DFT results

Cs2CaF4 (I4/mmm) by DFT-PBEsol → volume per atom 21.0 Å^3/atom
ZrWTi2N4 (P-3m1) by DFT-PBEsol → lattice constant a 2.930 angstrom, unit-cell parameter c 11.07 angstrom, ρ_calc 8.614 g cm⁻³, mean nearest-neighbour distance 2.153 angstrom, shortest W nearest-neighbour distance 2.193 angstrom, maximum first-shell bond length around tungsten 2.193 angstrom
Sc2ZrAs2Se2 (Pmmm), -1% biaxial strain in the (001) plane by PET-OMAD-S (machine-learned potential) → volume per atom 21.5 Å^3/atom
ordered CuIn0.5Al0.5Te2 (I-4) by SevenNet-l3i5 (machine-learned potential) → lowest optical phonon frequency at Γ (imaginary shown as negative) 52.66 cm-1
Hf3Nb4C3N4 (Cm), +1% uniaxial strain along [010], other dimensions held by DFT-r2SCAN → electronic density of states near the Fermi level (within about 0.4 eV) 0.316 states/eV per atom, strain-induced change in total energy 1.730 meV per atom, uniaxial stress (tension positive) 5.065 GPa
Sb3AsSe3 (R3m), -2.4% uniaxial strain along [1-100] by DFT (LDA) (remark: doubtful) → CBM effective mass 1.48 mₑ
ordered Sn0.25Si0.75 (P-4m2) by DFT-PBE (remark: without LO-TO splitting) → highest optical phonon frequency at Γ 443 cm-1
MnCdCu4Si2Se8 (Pm) by PET-OMat-S+D3(BJ) (machine-learned potential) → compression modulus 68 GPa
SrZrO3 (Pm-3m), at 12 GPa by DFT-PBE → lattice constant a 4.079 angstrom, ρ_calc 5.550 g cm⁻³, mean nearest-neighbour distance 2.208 angstrom, Zr-site bond length averaged over the 6 nearest neighbours 2.039 angstrom; vs experiment: SrZrO3 (cubic perovskite, Pm-3m) at ambient pressure: a = 4.154 Å (high-temperature phase, stable above 1360 K); SrZrO3 (cubic, Pm-3m) at ambient pressure: density 5.48 g/cm³ (theoretical density)
CrN (I4/mmm), -1% biaxial strain in the (001) plane by DFT-PBEsol → theoretical Eg 0.00 eV
Ca2LaTaO6 (I4/m) by DFT-PBE → CBM effective mass 0.45 mₑ
Sb2O3 (P-3m1) by MACE-MPA-0 (machine-learned potential) → volume per atom 14.5 Å^3/atom; vs experiment: Sb2O3 (Fd-3m): volume 17.34 Å³/atom (diffraction)
TaSnS4, sheet by DFT-PBEsol (remark: without LO-TO splitting) → highest optical phonon frequency at Γ 340 cm-1
TiSn2 (I4/mcm) by DFT-r2SCAN → enthalpy of formation -0.19 eV atom⁻¹
NaLaTi2O6 (P4/mmm), +1.2% uniaxial strain along [010] by DFT-PBEsol → strain-induced change in total energy 1.216 meV per atom, uniaxial stress (tension positive) 3.030 GPa
RuRh (P2/m), on the lattice of RuCo by DFT (LDA) → electronic density of states near the Fermi level (within about 0.2 eV) 0.815 states/eV per atom
NaLaSn2O6 (I-42m) by PBE+D3 → theoretical Eg 1.85 eV
Nb2VN3 (C2/m) by PET-MAD-S 1.6 (machine-learned potential) → volume per atom 10.1 Å^3/atom
ordered BaCd0.5Hg0.5S2 (Pmn2_1) by DFT-PBEsol → volume per atom 26.6 Å^3/atom
CaZn5O6 (Cm) by DFT-PBE → Ca-site bond length averaged over the 4 nearest neighbours 2.200 angstrom
HgSnSeTe (P4/mmm) by DFT (LDA) → electronic density of states near the Fermi level (within about 0.2 eV) 0.344 states/eV per atom, average vF 7.222 10⁵ m/s
B2AsSb (P3m1) by DFT-PBEsol → compression modulus 119 GPa
GaAlBN3 (Cm) by rev-vdW-DF2 → CBM effective mass 0.35 mₑ
beta′-TiNi2Al by EAM (force field) (remark: without LO-TO splitting) → highest optical phonon frequency at Γ 261 cm-1
Na2SiO3 (Cmc2_1) by DFT-r2SCAN (remark: doubtful) → directional harmonic mean hole mass ⟨1/mh*⟩⁻¹ 3.304 mₑ
LuNi2B2C (I4/mmm), -0.5% biaxial strain in the (110) plane by PET-OMat-S (machine-learned potential) → strain-induced change in total energy 0.715 meV per atom, average in-plane stress (tensile positive) -2.135 GPa
TiSi2O6 (C2), -1% biaxial strain in the (100) plane by DFT-r2SCAN → directional harmonic mean hole mass ⟨1/mh*⟩⁻¹ 2.774 mₑ
α-TeO2 (P4_12_12), -1.2% uniaxial strain along [110] by DFT-PBE → CBM effective mass 0.75 mₑ
ordered InTe0.25Se0.25S0.5, 2D slab by r²SCAN+D4 (remark: without LO-TO splitting) → highest optical phonon frequency at Γ 292 cm-1
ordered Ge0.5Si0.5C (P3m1), P3m1 order with 38% unlike pairs by GFN1-xTB (tight binding) → relative energy vs. the P3m1 ordering with 25% heteroatomic pairs -5.375 meV per atom
Mo6GaAs (Pm-3) by DFT-PBE → electronic density of states near the Fermi level (within about 0.2 eV) 0.467 states/eV per atom
NaAgBr2 (P4/mmm) by DFT-PBEsol → elastic Debye temperature θD 180.4 K